Task: estimate the DFT (r2SCAN) result for SrMgTl2 in Fm-3m.
Answer: atomic volume 28.3 Å³/atom

Task: estimate the DFT (r2SCAN) result for tetragonal MgTeO₄ in I4₁md, tetragonal.
Answer: atomic volume 11.0 Å³/atom

Q: What does r2SCAN+D4 give for monoclinic Bi₂LaO₃Cl₃ in P2₁/m, monoclinic?
A: The atomic volume is 19.0 Å³/atom.

Task: estimate the r2SCAN+rVV10 result for monoclinic DyCl₃ (dysprosium trichloride) in C2/m, monoclinic.
Answer: atomic volume 29.8 Å³/atom
In experiments on DyCl3 (Cmcm), the volume is 23.97 Å³/atom (diffraction).